Computed values

## alpha-silicon nitride (P31c, no. 159)
PBEsol results
V/N: 10.5 Å3/atom
lab value: volume = 10.49 Å³/atom (diffraction)

## Sr2ZrSnO6 (Fm-3m)
rigid-ion Morse (force field) results
lowest ω_opt(Γ) (< 0 if imaginary): -119.0 cm⁻¹

## B5P3As2 (R3m), +3% biaxial strain in the (0001) plane, other dimensions held
PBEsol results
effective mass of electrons: 0.34 m0

## monoclinic BaBiO3 (C2/m), +1.5% biaxial strain in the (001) plane
r2SCAN results
strain energy per atom: 3.869 meV/atom
mean biaxial stress (tension positive): 2.667 GPa

## Al4TeSe2S (P3m1), +1.5% shear strain between [1-100] and [11-20]
HSE06 results
theoretical band gap Eg: 1.07 eV

## AlB₂N₃ (Cm, no. 8), pressurized to 3 GPa
rev-vdW-DF2 results
theoretical direct band gap: 3.466 eV

## mercuric sulfide (P6₃mc, no. 186), starting from P63mc structure 1
PET-OMat-S (machine-learned potential) results
K0: 48 GPa
lab value: HgS (cinnabar, P3121): bulk modulus = 19.4 GPa (powder, compressibility data)

## barium titanium tin oxide (Ba₂TiSnO₆) (Amm2, no. 38)
HSEsol results
theoretical direct band gap: 4.199 eV

## intermetallic TiTa₆ (R3̄, no. 148), under biaxial strain of +2.25% in the (0001) plane, other dimensions fixed
PBEsol results
remark: doubtful
strain energy per atom: 21.43 meV/atom

## Ga4AlAs5 (Cm), +2% uniaxial strain along [010]
PBE results
a-axis lattice constant: 13.48 angstrom
b: 4.162 angstrom
unit-cell edge length c: 9.943 angstrom
calculated density: 4.676 g/cm^3
nearest-neighbor distance averaged over all atoms: 2.494 angstrom
d_min(Al–first shell): 2.484 angstrom

## In4GaP3As2 (R3m), -1.2% biaxial strain in the (0001) plane
PBEsol results
strain energy per atom: 3.256 meV/atom
mean biaxial stress (tension positive): -1.656 GPa

## Zn4SSeTe2 (Pm)
PBE results
effective mass of electrons: 0.09 m0

## Cd₃SeTe₂ (I4̄m2, no. 119)
LDA results
modulus of rigidity (Hill average): 14.37 GPa
Hill-averaged Young's modulus: 39.45 GPa
elastic constant C11: 76.20 GPa
elastic constant C12: 34.19 GPa
elastic constant C13: 45.95 GPa

## gallium aluminum arsenide (Ga₅AlAs₆) (C222, no. 21)
PBE results
directionally averaged hole effective mass (harmonic mean): 0.068 m0
modulus of rigidity (Hill average): 39.75 GPa
Hill-averaged Young's modulus: 98.65 GPa

## NbSe2, sheet, +3% uniaxial strain along a shortest lattice vector, other dimensions held
rev-vdW-DF2 results
average DOS within approximately ±0.2 eV of the Fermi level: 0.701 states/eV per atom

## β-MoSi2 (P6222)
PBEsol results
V/N: 13.2 Å3/atom
lab value: MoSi2 (I4/mmm): volume = 13.42 Å³/atom (diffraction)

## Nb₂Mo₂S₅Se₃ (P3m1, no. 156)
PBE results
remark: doubtful
average DOS within approximately ±0.4 eV of the Fermi level: 0.374 states/eV per atom

## pyrochlore lanthanum dititanate, uniaxially strained by +1% along [110]
r2SCAN results
calculated density: 5.660 g/cm^3
nearest-neighbor distance averaged over all atoms: 2.065 angstrom
d_min(Ti–first shell): 1.988 angstrom
longest Ti–neighbour distance in the first coordination sphere: 2.010 angstrom
mean transverse strain ε_trans: -0.278 %
lab value: unstrained La2Ti2O7 (P21): density = 5.6 g/cm³

## SnSi₂C₃ (I4̄m2, no. 119)
LDA results
lowest ω_opt(Γ) (< 0 if imaginary): 199.0 cm⁻¹

## Cu2ZnSnS4 (I-4), +1.5% uniaxial strain along [001]
PBEsol results
theoretical band gap Eg: 0.15 eV

## CdMn₂GeO₅ (P4/nmm, no. 129)
PBE+U results
V/N: 13.2 Å3/atom

## MoP (P-6m2), -2.4% biaxial strain in the (0001) plane
LDA results
lowest ω_opt(Γ) (< 0 if imaginary): 429.5 cm⁻¹

## gold
BLYP results
elastic constant C44: 37.05 GPa
lab value: C44 = 40 GPa (single crystal)

## Cd₅S₄Se (Imm2, no. 44)
SevenNet-0+D3(BJ) (machine-learned potential) results
formation enthalpy: -0.65 eV/atom